DFT results

When InSb (P63mc) is measured, a = 4.571, c = 7.522 Å (nanostructure, X-ray diffraction). When unstrained InSb (zincblende, F-43m) is measured, the density is 5.7751 g/cm³ (300 K). According to PBE, wurtzite InSb (P63mc) (+0.8% biaxial strain in the (0001) plane) has a lattice constant a of 4.719 Å, a lattice constant c of 7.670 Å, a density of 5.312 g/cm³, a mean distance to the nearest neighbour of 2.884 Å, a shortest distance from In to its first shell of neighbours of 2.884 Å and a longest distance from In to its first shell of neighbours of 2.886 Å. At the r2SCAN level, a two-dimensional crystal of NbWS3Se (+1.5% uniaxial strain in its plane, at right angles to a shortest lattice vector, other dimensions held) shows a density of states within about 0.2 eV of the Fermi level of 0.463 states/eV per atom.